Computed values

## tetragonal Zn2GeO4 (space group I-42d)
HSE06 results
ΔHf: -1.69 eV per atom

## trigonal MgY2S3 (space group P-3m1)
PET-OMAD-S (machine-learned potential) results
bulk modulus B: 88 GPa

## FePt5 (space group P-62m)
r2SCAN results
ΔHf: -0.14 eV per atom

## (001) monoclinic SrGeN2 surface (space group P21/c), film 5.2 angstroms in thickness
r²SCAN+SOC results
valence band maximum below the vacuum level: 3.39 eV

## scheelite HfGeO4, Hf-site Ir (IrHf), 1 out of 10
DD-RSH-CAM results
theoretical energy gap between occupied and unoccupied states: 3.736 eV
total spin magnetic moment of the cell: 1 μ_B
maximum atom-resolved spin moment: 0.652 μ_B

## Ruddlesden-Popper Ba2ZrO4 (space group I4/mmm), Zr-site W (WZr), 1 out of 5
r2SCAN results
total spin magnetic moment of the cell: 2 μ_B

## tetragonal Sc3Zr (space group P4/mmm)
HSEsol results
theoretical Eg: 0.00 eV

## (010) monoclinic Fe9Ge surface (space group C2/m), film 6.0 angstroms in thickness
HSE12s results
work function Φ: 4.42 eV

## (10-10) trigonal NiCu5 surface (space group P-3m1), film 6.5 angstroms in thickness
PBEsol results
surface formation energy: 2.03 J/m^2

## trigonal Mo2CrRuN4 (space group P3m1), neutral Ru vacancy (VRu), simulation box of 32 atoms
PBEsol+DMFT results
largest long-lived d-shell local moment in the paramagnetic state: 0.362 μ_B
largest instantaneous d-shell magnetic moment: 1.961 μ_B

## Au2Ag3Zn6, (001) film, about 10 Å thick (on the ordered crystal's own axes)
PBEsol+D3(BJ) results
remark: doubtful
density of states N(E) averaged over approximately EF ± 0.2 eV: 0.301 states/eV per atom

## Pt2SSe2Te (space group P21), sheet, 1 layer
rVV10 results
cleavage energy Ecl: 0.45 J/m^2

## tetragonal Ti2Rh (space group I4/mmm)
r²SCAN+D3(BJ) results
density of states N(E) averaged over approximately EF ± 0.4 eV: 0.543 states/eV per atom

## (11-20) rhombohedral MgHfSn2 surface (space group R-3m), film 8.3 angstroms in thickness
AM05 results
remark: doubtful: it includes the strain energy of another functional's geometry
surface formation energy: 1.02 J/m^2

## monoclinic Ga2Te5 (space group C2/m)
r²SCAN+D3(BJ) results
theoretical Eg: 0.53 eV
experiment: Ga2Te5 (I4/m): smallest direct gap 1.36 eV (film, optical absorption corrected for scattering)

## InAl4As3Sb2 (space group Cm), (010) surface, 4.2 Å film
BLYP+D3 results
remark: doubtful: it includes the strain energy of another functional's geometry
surface formation energy: 0.65 J/m^2